First-principles data

Compound; Space group; Case; experiment; Method; Remark; Volume [Å^3/atom]
KS3Sn; #2; -1.5% biaxial strain in the (001) plane; -; WC; -; 27
CuLaS3Sn; #11; -; -; r²SCAN; doubtful: it relaxed to a cell whose proportions differ from the given one's by over 8%; 25
Al4CaCd; #216; -; -; PBEsol; -; 20
GeO7SiY2; #11; -; -; MACE-MPA-0 (machine-learned potential); -; 14
zinc blende cadmium(II) selenide; -; +1% uniaxial strain along [110]; unstrained CdSe (P63mc): volume 28.05 Å³/atom (diffraction); PBEsol; -; 28
Cl2Se2Th; #12; -1.5% biaxial strain in the (001) plane; -; HSE06+D3(BJ); -; 28
PbSbTe3; #11; -; -; SCAN+rVV10; -; 32
half-Heusler BiHfIr; -; -; -; PBEsol; -; 22
CoPt2Sc3; #123; -; -; SevenNet-0 (machine-learned potential); -; 17
Al6Cu2Nb3Ti; #160; -; -; r²SCAN; -; 15
Au3Se4V; #215; -0.75% biaxial strain in the (110) plane; -; PET-MAD-S 1.6 (machine-learned potential); -; 26
Co5Pt; #65; -; -; EAM (force field); -; 12
ordered ZrVSn0.75Ge0.25; #107; -; -; PBEsol; -; 18
Mg4SnZn; #123; -; -; HSE06; -; 24
PdNi2Ga; P4/mmm; -; -; HSEsol; -; 12
Ba2Ni; #166; -; -; r2SCAN+rVV10; -; 41
Cu2GaMg; #12; -; -; LDA; -; 13
Al4As2NP; #111; -; -; HSE12s; -; 18
ordered Sn1.5Si1.5Pb; #38; -; -; LDA; -; 29
SbNO; P32; -; -; PBEsol; -; 17
Cu2LaO4Y; #187; 2 + 2 superlattice; -; SevenNet-l3i5 (machine-learned potential); -; 17
Ga2Mg5Ti; #21; -; -; MACE-MPA-0 (machine-learned potential); -; 20
Ca2NO3Ta; #63; -; -; PBEsol; -; 13
plumbous oxide; #194; -; PbO (P4/nmm): volume 19.84 Å³/atom (diffraction); B1WC; -; 17